Calculated properties

crystal & symmetry & system & theory & remark & result & expt. \\
\hline
orthorhombic Pr2Zn3Ge6 & Cmcm & - & r2SCAN & 4f moments left out & magnetic moment 0.00 Bohr magnetons per atom & - \\
orthorhombic Hf3O3N2 & Cmcm & start: r²SCAN & GW (G0W0 from r²SCAN) & - & calculated Eg 4.98 eV & - \\
tetragonal Ti4N5 & I4/m & - & r²SCAN+rVV10 & - & elongation of the equilibrium crystal shape 1.01; Wulff shape flatness 1; surface area fraction of the dominant form on the equilibrium crystal shape 50 %; weighted surface energy of the Wulff shape 1.623 J m⁻²; energy of formation of a 5 nm nanocrystal -1.654 eV/atom; Wulff crystal sphericity 0.86 & - \\
orthorhombic UCoNi & Imma & - & r2SCAN & - & bulk modulus 146 GPa & - \\
tetragonal CaNbPd6 & P4/mmm & (001) face & r2SCAN & - & surface energy σ 1.27 J m⁻² & - \\
tetragonal Fe3Co4 & I4/mmm & - & r2SCAN & - & E_f -0.19 eV/atom & - \\
tetragonal ZrNbAl6 & P4/mmm & ion: H, by: interstitial, directions: 1 & a learned potential (on structures that it relaxed and DFT didn't) & - & MLFF-predicted migration energy Em of H_i along the easiest route 0.31 eV & - \\
rhombohedral Al6Ge5 & R-3c & - & HSE06 & - & calculated Eg 0.83 eV & - \\
CdZn4Te4S & Imm2 & - & r²SCAN+rVV10 & - & bulk modulus 54 GPa & - \\
cubic Zn3Ru4O12 & Im-3 & - & r2SCAN & - & bulk modulus 229 GPa & - \\
monoclinic CoGe & C2/m & interstitial Ni & r2SCAN & - & ΔM_tot of the cell on adding one Ni atom 2.11 μB & - \\
cubic La3Sb5O12 & I-43m & iron incorporated on the antimony sublattice (Fe_Sb) & r²SCAN, against HSE06's band edges & - & position of the defect's donor level below E_CBM 3.68 eV; acceptor charge transition level referenced to the VBM 1.77 eV; depth of the defect's deepest level from the nearer band edge 1.77 eV & - \\
alpha-BaZn2As2 & Pnma & (201) surface & r2SCAN & - & surface energy σ 0.65 J m⁻² & - \\
orthorhombic Fe10OF19 & Amm2 & - & r²SCAN+U+rVV10 & - & mean atomic volume 11.9 A^3/atom & - \\
VBe8Sn3Si4P16 & I-4 & - & r2SCAN & - & E_f -0.34 eV/atom & - \\
NiAs-type VP & P63/mmc & (10-12) surface & r²SCAN+rVV10 & - & surface energy σ 2.26 J m⁻² & - \\
famatinite (Cu3SbS4) & - & - & r²SCAN+rVV10 & - & E_f -0.31 eV/atom & formation enthalpy -248 kJ/mol, or -0.321 eV/atom (powder, 298 K, EMF) \\
cubic Mn3Co8Si5 & Pm-3m & isolated Li impurity & r2SCAN & - & enthalpy of dissolution per Li atom -0.30 eV; enthalpy of solution of Li at saturation 0.19 eV; misfit volume of Li -2.8 Å3 & - \\
monoclinic Mg2Cd2TeSe3 & C2 & ion: Cu, by: interstitial, directions: 1 & r²SCAN+rVV10 (on a learned potential's structures, which DFT didn't relax again where its forces were small, with any size correction from that potential's own relaxations) & - & diffusion barrier of interstitial copper along the most favourable path 0.48 eV & - \\
monoclinic Pd4SnAs & P21/m & - & r2SCAN & - & mean atomic volume 16.6 A^3/atom & - \\
orthorhombic LaNi & Cmcm & (010) face & RPBE & - & E_ads(O) from RPBE -1.81 eV; E_ads(C) from RPBE 2.02 eV; ΔE_C* − ΔE_O* (RPBE) 3.825 eV & - \\
orthorhombic Nb5Cu & Cmmm & (001) face & r2SCAN & - & surface energy σ 1.96 J m⁻² & - \\
Y4Al4O11 & P1 & Mg on Al's site & r²SCAN, against HSE06's band edges & - & depth of the defect's deepest level from the nearer band edge 0.61 eV; acceptor charge transition level referenced to the VBM 0.61 eV; classical energy barrier to non-radiative capture at the defect 0.43 eV; E_peak of the acceptor emission 1.25 eV & - \\
Pb2Ti3O8 & C2/m & start: r²SCAN & GW (G0W0 from r²SCAN) & - & calculated Eg 3.20 eV & - \\
rhombohedral NaBa3SbO6 & R-3c & (11-20) face & r2SCAN & - & surface energy σ 0.85 J m⁻² & - \\
FeCo2B & Pnma & (011) surface & r2SCAN & - & work function Φ 4.45 eV & - \\
NaMo6Se8 & R-3 & - & r2SCAN & - & E_f -0.71 eV/atom & - \\
orthorhombic LaAg2Bi2 & Cmcm & - & r²SCAN+rVV10 & - & theoretical density 9.93 g/cc; ΔE vs. competing phases 32 meV per atom; E_coh per atom 3.66 eV/atom; density of states at the Fermi level 0.26 per eV per atom & - \\
orthorhombic LiZnCl3 & Cmc21 & - & r²SCAN+rVV10 & - & modulus of elasticity in shear 11 GPa; E-modulus 28 GPa & - \\
DyNiGe & Pnma & - & r2SCAN & - & bulk modulus 114 GPa & - \\
Zr3Ga & Pm-3m & - & PBEsol & - & magnetic moment 0.00 Bohr magnetons per atom & - \\
triclinic Y6Bi17TcO36 & P1 & - & HSEsol & the magnetic order is undecided & maximum atomic magnetic moment μ_max 2.17 μB; saturation magnetisation μ_0M_s 0.05 T & - \\